Calculated properties

formula  symmetry  case  functional  remark  result  experiment
lanthanum silver oxysulfide (LaAgOS)  P3m1  -  HSE06  -  calculated lowest direct band-gap energy E_dir 1.097 eV  -
GaAlNP  Pmm2  -1.5% uniaxial deformation along [100]  PBE  doubtful  DOS near E_F (about ±0.2 eV) 0.057 states/eV per atom  -
rutile-type silica  -  -  non-SCC DFTB (tight binding)  -  energy relative to the P43212 phase 162.4 meV/atom  -
daubréelite (iron chromium sulfide)  -  -  r2SCAN  not the ground state  magnetic moment per atom 1.4 μB per atom  saturation moment per atom = 0.214 μB (spinel)
TiSi2O6  C222  biaxially strained by -1.2% in the (100) plane  PBE  -  hole effective mass m_h* harmonically averaged over directions 2.009 mₑ  -
In2B2P3As  Pmm2  -  PBEsol  -  volume per atom 18 Å3/atom  -
VPtSSe3  P3m1  -  RPBE  doubtful: it includes the strain energy of another functional's geometry  formation energy from the elements -0.4 eV atom⁻¹  -
forsterite (magnesium orthosilicate)  Pnma  7.5 GPa  r2SCAN  -  lattice parameter a 9.943 Å; lattice parameter b 5.859 Å; unit-cell edge length c 4.694 Å; density 3.417 g cm⁻³; mean nearest-neighbour (NN) spacing 1.738 Å; shortest interatomic distance involving Mg 2.001 Å  Mg2SiO4 (Pnma): a = 10.203, b = 5.982, c = 4.752 Å (295 K, diffraction, on the paper's own axes); Mg2SiO4 (olivine, Pnma) at ambient pressure: density = 3.21 g/cm³
zirconium monochloride (ZrCl)  -  freestanding sheet, biaxial strain ε_∥ = -0.8%  PET-OMAD-S (machine-learned potential)  -  wavenumber of the lowest-lying optical phonon at the Brillouin zone centre (negative if imaginary) 81.54 cm^-1  -
ordered Hg0.5Zn0.5Te  P-4m2  -  PET-OMat-S (machine-learned potential)  without LO-TO splitting  highest Γ-point phonon frequency 159 cm^-1  -
CuZn3O4  C2/m  biaxially strained by -1.5% in the (001) plane  LDA  -  DOS near E_F (about ±0.2 eV) 0.196 states/eV per atom; degree of spin polarisation around E_F 0.50 %; maximum site-projected spin moment 0.467 μ_B; E_strain 4.569 meV/atom; average of the two in-plane principal stresses (tension taken as positive) -5.135 GPa  -
AlGaCO  R3m  20 GPa  RPBE  -  wavenumber of the lowest-lying optical phonon at the Brillouin zone centre (negative if imaginary) 142.4 cm^-1  -